Computed values

According to MN12-SX, Sr2Ge (Fm-3m) (ε_[111] = -1%, uniaxial) has a calculated smallest direct gap of 0.839 eV.

At the DSH level, Cu2CdSiS2Se2 (Fmm2) (at 0.5 GPa) shows a calculated smallest direct gap of 2.383 eV.

According to r2SCAN, ZnO (F-43m) (+2.4% uniaxial strain along [001]) has a calculated smallest direct gap of 1.095 eV. When unstrained ZnO (zinc blende, F-43m) is measured, the band gap is 3.27 eV.

At the HSE06 level, Mg3Sn3Zn2O8 (P4mm) shows a calculated smallest direct gap of 2.675 eV and a hole mass (harmonic mean over directions) of 1.925 m_e.

According to HSE06, ordered AcLuTe2.5S0.5 (Cm) (ε_biax = -1.6% in the (010) plane) has a calculated smallest direct gap of 1.299 eV, an energy relative to the unstrained cell of 5.378 meV/atom and a mean in-plane stress, positive in tension of -1.665 GPa.

According to r2SCAN, ordered Cd0.25Hg0.25Zn0.5Se (P3m1) (sheared by +2.25% between the [11-20] and [1-100] axes) has a calculated smallest direct gap of 0.545 eV.

According to r2SCAN0, KLi2As (R-3m) (at the lattice parameters of KLi2P) has a calculated smallest direct gap of 1.927 eV.

According to GW (G₀W₀@r2SCAN), MgZn6Se5Te2 (R3m) has a calculated smallest direct gap of 1.626 eV.

At the HSE06 level, Mg3N2 (P63/mmc) (+1% biaxial strain in the (0001) plane) shows a calculated smallest direct gap of 2.495 eV. In experiments on unstrained Mg3N2 (anti-bixbyite, Ia-3), the band gap is 2.8 eV.

According to DD-RSH-CAM, LiCd2GaTe4 (I-42m) (at 1.5 GPa) has a calculated smallest direct gap of 2.480 eV.

At the HSE06 level, Mg2Si (Fm-3m) (ε_biax = +1% in the (110) plane) shows a calculated smallest direct gap of 2.445 eV. As measured, unstrained Mg2Si (Fm-3m) has a smallest direct gap of 2.17 eV.

According to CAM-B3LYP, M'-type YTaO4 (ε_biax = -2% in the (100) plane) has a calculated smallest direct gap of 9.298 eV. Measurements on unstrained YTaO4 (C2/c) find an optical gap of 5.0 eV (single crystal, absorption edge from Tauc plots of polarized transmittance).

At the r2SCANh level, CO2 (P4_2/mnm) (at 2 GPa) shows a calculated smallest direct gap of 8.751 eV.

According to LDA, YScIn2N4 (C2/m) (ε_biax = -1.2% in the (001) plane) has a calculated smallest direct gap of 1.866 eV.

At the TASK level, GeTiO4 (Cmmm) shows a calculated smallest direct gap of 2.108 eV.

At the HISS level, Sr4GeTeI2 (P2/m) (-3% uniaxial strain along [100]) shows a calculated smallest direct gap of 0.812 eV, an energy relative to the unstrained cell of 4.407 meV/atom and a uniaxial stress, positive in tension of -1.200 GPa.

At the vdW-DF2 level, anatase TiO2 (I4_1/amd) (ε_biax = +1% in the (100) plane) shows a calculated smallest direct gap of 2.407 eV. In experiments on unstrained TiO2 (anatase, I41/amd), the smallest direct gap is 3.98 eV (experiment quoted from earlier work).

According to HSE06, Mg4SnZnO6 (P-3m1) has a calculated smallest direct gap of 1.458 eV and a median energy of the optical transitions of 4.924 eV.

At the HSE06 level, BeSe2 (Pa-3) shows a calculated smallest direct gap of 1.667 eV.

At the HSE06 level, Ba2InO3F (P4/nmm) (ε_biax = +2% in the (001) plane) shows a calculated smallest direct gap of 4.227 eV.

According to HSE12s, NaMg2AlTe4 (I-42m) has a calculated smallest direct gap of 3.055 eV.

At the WC level, Mg6ZnO7 (R-3m) shows a calculated smallest direct gap of 3.503 eV.

According to HSE06, pyrochlore Lu2Ti2O7 (at 3 GPa) has a calculated smallest direct gap of 4.368 eV.

According to TASK, Rb2ZrCl2Br4 (C2/m) (ε_[010] = +2%, uniaxial) has a calculated smallest direct gap of 3.966 eV.